Calculated properties

Pb2OSe (space group P-4m2, tetragonal) was studied in DFT (LDA), where its E_f equals -0.5 eV per atom.
Within DFT-PBE, ordered ZnSn0.5Ge0.5O3 (space group R3, rhombohedral) is found to have an electron effective mass of 0.18 mₑ.
Within DFT (LDA), CuAlCl4 (space group P2/m) is found to have an electron effective mass of 0.43 mₑ.
Within PBE+D3(BJ), Cs3BrI2 (space group C2/m) (at 3 GPa) is found to have a mean atomic volume of 39 Å³/atom.
Within DFT-PBEsol, NbTa6C7 (space group R-3m, rhombohedral) is found to have a length of lattice vector a of 3.143 Å, a cell length c of 53.88 Å, a mass per unit volume of 13.65 g/cc, a mean nearest-neighbour distance of 2.220 Å, a minimum first-shell distance around Nb of 2.230 Å and a longest center-to-vertex distance in the Nb coordination polyhedron of 2.230 Å.
marcasite FeS2 (space group Pnnm) (+1% biaxial strain in the (001) plane) was studied in DFT (LDA), where its lowest zone-center optical phonon frequency (negative if imaginary) equals 210.6 cm⁻¹.
Within DFT-PBEsol, Cd2Zn3Te5 (space group R3m) is found to have a lowest zone-center optical phonon frequency (negative if imaginary) of 22.90 cm⁻¹.
An isolated sheet of iron selenide (-2% biaxial strain in its plane) was studied in DFT-PBEsol (remark: doubtful), where its mean nearest-neighbour distance equals 2.274 Å, its thickness t measured between outermost atomic centres equals 2.847 Å, its minimum first-shell distance around Fe equals 2.274 Å and its longest center-to-vertex distance in the Fe coordination polyhedron equals 2.508 Å.
Na2SrGeS4 (space group I-42m) (-3% uniaxial strain along [001]) was studied in DFT-PBEsol, where its E_strained − E_unstrained equals 3.992 meV/atom and its uniaxial normal stress (compression negative) equals -1.733 GPa.
As measured, BiVO4 (phase not stated) at ambient pressure has a refractive index of 2.45 (single crystal, at 670 nm, mean refractive index). tetragonal zircon bismuth vanadate (space group I41/amd, tetragonal) (at 3 GPa) was studied in DFT-PBEsol, where its lowest zone-center optical phonon frequency (negative if imaginary) equals 40.55 cm⁻¹, its average electronic part of the relative permittivity equals 5.908, its polarization-averaged long-wavelength refractive index equals 2.431 and its birefringence (ne − no) equals 0.367.
phosphorus pentaselenide (space group Fdd2, orthorhombic) (-1.2% biaxial strain in the (100) plane) was studied in PBE+rVV10L, where its computed Eg equals 0.5 eV.
Within DFT (LDA), ZnMg5O6 (space group Cm, monoclinic) is found to have a mh* (harmonic average over directions) of 2.453 mₑ.
Within DFT-PBE, ZnMg2S3 (space group P3m1, trigonal) is found to have a G_VRH of 22.79 GPa, a VRH Young's modulus of 60.64 GPa, a single-crystal elastic constant C11 of 97.14 GPa, a single-crystal elastic constant C12 of 43.46 GPa and a single-crystal elastic constant C13 of 37.22 GPa.
Within DFT-PBEsol, an isolated sheet of ordered WTe1.5S0.5 is found to have a mean nearest-neighbour distance of 2.555 Å, a thickness t measured between outermost atomic centres of 3.761 Å, a length of lattice vector a of 3.406 Å, a b-axis lattice constant of 5.878 Å and a W-site bond length averaged over the 6 nearest neighbours of 2.637 Å.
Within DFT-PBE, LaY2TiO6 (space group P3m1) is found to have an E_f of -3.2 eV per atom.
AlGaInAs3 (space group P3m1, trigonal) was studied in HSE06@PBE, where its computed lowest direct band-gap energy E_dir equals 0.901 eV.
Within PET-OMat-S (machine-learned potential), HfTaN2 (space group P-6m2) (remark: without LO-TO splitting) is found to have a highest phonon wavenumber at q = 0 (without LO–TO splitting) of 557 cm⁻¹.
Within DFT-PBEsol, CrInF4 (space group P-43m, cubic) (on the lattice of InTiF4) is found to have a N(E) within ~0.2 eV of EF of 1.027 states/eV per atom and a spin polarization ratio near the Fermi energy of 100 %.
Within DFT-PBE, AlNiCo (space group Cm, monoclinic) (-1% biaxial strain in the (001) plane) is found to have a mean atomic volume of 12 Å³/atom.
Within SevenNet-l3i5 (machine-learned potential), ordered In0.5GaAl0.5O3 (space group Cm, monoclinic) (+1.6% biaxial strain in the (001) plane) is found to have a mean atomic volume of 12 Å³/atom.
Cu3Ni (space group Cmmm, orthorhombic) (-1.2% biaxial strain in the (100) plane) was studied in DFT-PBE, where its N(E) within ~0.2 eV of EF equals 0.526 states/eV per atom, its mean magnitude of the group velocity on the Fermi surface equals 4.779 10⁵ m/s, its E_strained − E_unstrained equals 3.016 meV/atom and its average of the two in-plane principal stresses (tension taken as positive) equals -3.155 GPa.
Within PET-OMat-S (machine-learned potential), PdCoLaSi2 (space group I-4m2, tetragonal) is found to have a mean atomic volume of 17 Å³/atom.
ZrTeS5 (space group Amm2) was studied in DFT-PBEsol, where its E_f equals -0.4 eV per atom.
Measurements on BaFCl (P4/nmm) find a volume of 23.56 Å³/atom (diffraction). PbFCl-type BaFCl was studied in DFT-PBE, where its mean atomic volume equals 24 Å³/atom.
Ni3CoSiGe3 (space group Pm, monoclinic) was studied in MACE-MPA-0 (machine-learned potential), where its mean atomic volume equals 13 Å³/atom.
Within PET-MAD-S 1.6 (machine-learned potential), ZnS2 (space group Pa-3) (remark: without LO-TO splitting) is found to have a highest phonon wavenumber at q = 0 (without LO–TO splitting) of 504 cm⁻¹.
HfNb4N5 (space group I4/mmm) (at 6 GPa) was studied in DFT-PBEsol, where its N(E) within ~0.2 eV of EF equals 0.370 states/eV per atom.
Within DFT-r2SCAN, GeZnSSe (space group P-6m2, hexagonal) is found to have a N(E) within ~0.2 eV of EF of 0.263 states/eV per atom.
Within r2SCAN+rVV10, LiBiTeO6 (space group Imma) is found to have a computed lowest direct band-gap energy E_dir of 0.897 eV.
ordered CoAs0.5Sb0.5 (space group Cm, monoclinic) was studied in DFT-PBEsol, where its E_f equals -0.3 eV per atom.
ReSeO6 (space group P6/mmm) (at 1.5 GPa) was studied in DFT-PBE (remark: doubtful), where its N(E) within ~0.4 eV of EF equals 0.194 states/eV per atom.
Sr2RuNbO6 (space group P4/mmm) was studied in DFT-PBE (remark: doubtful), where its spin polarization ratio near the Fermi energy equals -44.57 %.